DFT results

| Crystal | Space group | Case | expt. | Functional | Remark | Result |
|---|---|---|---|---|---|---|
| Ta8AlGaGe2 | P422 | +2.4% biaxial strain in the (001) plane, other dimensions held | - | r2SCAN+SOC | - | density of states within about 0.4 eV of the Fermi energy 0.545 states/eV per atom; total energy per atom referenced to zero strain 27.92 meV/atom; average in-plane stress (tensile positive) 10.56 GPa |
| PtCo2NiGe2 | #25 | - | - | GGA-PBEsol | - | atomic volume 12.7 Å³ per atom |
| ZrAuAl | #187 | - | - | r²SCAN | - | frequency of the lowest Γ-point optical mode (negative values denote imaginary frequencies) 93.28 1/cm |
| Ca3Al4Zn2 | #189 | - | - | SCAN+rVV10 | doubtful | density of states within about 0.2 eV of the Fermi energy 0.414 states/eV per atom |
| CdSiN2 | #119 | lattice parameters set to CdCN2 values | - | LAK | - | density of states within about 0.2 eV of the Fermi energy 0.039 states/eV per atom |
| TaNi5 | #65 | (001)-plane biaxial strain: -0.75% | - | r2SCAN+rVV10 | - | atomic volume 11.3 Å³ per atom |
| Ca2Y2AgAuTe6 | #38 | (001)-plane biaxial strain: -2% | - | HSEsol | - | calculated lowest direct bandgap 1.259 eV |
| BaAu2BP | #107 | - | - | GGA-PBEsol | - | formation energy -0.27 eV/atom |
| MAX-phase niobium gallium carbide | - | +2.4% biaxial strain in (11-20), no Poisson relaxation | - | PET-MAD-S 1.6 (machine-learned potential) | - | total energy per atom referenced to zero strain 20.05 meV/atom; average in-plane stress (tensile positive) 8.921 GPa |
| Al4Ga2Sb5As | #146 | - | - | HSE06 | - | formation energy -0.31 eV/atom |
| Cs2PdF6 | #164 | pressure: 20 GPa | Cs2PdF6 (Fm-3m) at ambient pressure: volume 20.25 Å³/atom (diffraction) | LDA | - | atomic volume 12.7 Å³ per atom |
| Zn4SeTe3 | #166 | - | - | r²SCAN | without LO-TO splitting | ω_max(Γ) 154 1/cm |
| NbAuLi | Cmme | at 6 GPa | - | r²SCAN | - | frequency of the lowest Γ-point optical mode (negative values denote imaginary frequencies) 48.23 1/cm |
| B3N2P | #119 | pressure: 5 GPa | - | r²SCAN | - | dilatation ΔV/V -1.740 % |
| Cd4Bi2O | #139 | - | - | HSEsol | - | frequency of the lowest Γ-point optical mode (negative values denote imaginary frequencies) -33.45 1/cm |
| Cu2GaAlSe4 | #82 | +1.8% [110]/[001] shear strain | - | HSE06 | - | average nearest-neighbor distance ⟨d_NN⟩ 2.415 Å; minimum distance from Se to its nearest neighbors 2.399 Å; longest Se bond length in the first coordination shell 2.445 Å |
| Pb2HgSnSe4 | #166 | - | - | r2SCAN+rVV10 | - | atomic volume 26.9 Å³ per atom |
| Ti2W2N3 | I4/mmm | - | - | PET-OMat-S (machine-learned potential) | - | formation energy -0.96 eV/atom |
| Mg2Be4S3Se3 | #156 | - | - | r²SCAN | - | electron effective mass 0.65 m0 |
| SrLaIr | #156 | - | - | GGA-PBEsol | - | room-temperature resistivity 43.6 micro-ohm cm |
| Lu6Al2O | Fm-3m | - | - | SevenNet-0 (machine-learned potential) | - | polycrystalline P-wave velocity 2.812 km/s; transverse wave speed c_T in a polycrystalline solid 1.166 km/s; Debye temperature derived from elastic moduli 138.3 K |
| Fr4ZnAs2 | #166 | - | - | PET-MAD-S 1.6+D3(BJ) (machine-learned potential) | without LO-TO splitting | ω_max(Γ) 345 1/cm |
| SrScAgSe3 | #63 | - | - | r²SCAN | - | formation energy -1.61 eV/atom |
| A15 V3Pd | #223 | - | - | PET-OMAD-S (machine-learned potential) | - | bulk elastic modulus 208 GPa |
| SrAl4S7 | #15 | under uniaxial strain of +1% in the [010] direction | - | r²SCAN | - | calculated band gap E_g 3.37 eV |
| Sr3Al2As3P | #5 | uniaxial ε_[100] = +2.4%, ε_⊥ = 0 | - | GGA-PBEsol | without LO-TO splitting | ω_max(Γ) 383 1/cm |
| stannite copper cadmium germanium selenide | - | - | band gap 1.2 eV (tetragonal stannite, single crystal, 300 K, optical absorption) | HSE06 | - | calculated band gap E_g 0.95 eV |
| zinc blende magnesium selenide | - | (001)-plane biaxial strain: -1.2% | unstrained MgSe (rock salt, Fm-3m): density 4.2 g/cm³ | r²SCAN | - | theoretical density 3.302 g/cm3; average nearest-neighbor distance ⟨d_NN⟩ 2.565 Å; minimum distance from Se to its nearest neighbors 2.565 Å; longest Se bond length in the first coordination shell 2.565 Å; lattice strain perpendicular to the (001) planes 1.601 % |
| GeSb2S4 | #166 | (0001)-plane biaxial strain: -3% | - | rVV10 | - | frequency of the lowest Γ-point optical mode (negative values denote imaginary frequencies) 40.11 1/cm |
| HfWIn4 | #216 | - | - | r²SCAN | - | density of states within about 0.2 eV of the Fermi energy 0.781 states/eV per atom |
| ZnCd3SSe2Te | #8 | under uniaxial strain of +3% in the [010] direction | - | HSE06 | - | calculated lowest direct bandgap 1.485 eV; total energy per atom referenced to zero strain 3.810 meV/atom; stress along the uniaxial loading direction (positive for tension) 1.449 GPa |
| trigonal barium disilicide | - | +1.5% biaxial strain in (0001), no Poisson relaxation | unstrained BaSi2 (orthorhombic, BaSi2 type, Pnma): band gap 1.3 eV (300 K, indirect; one of two listed values) | rMS-RPBEl | - | calculated band gap E_g 0.00 eV |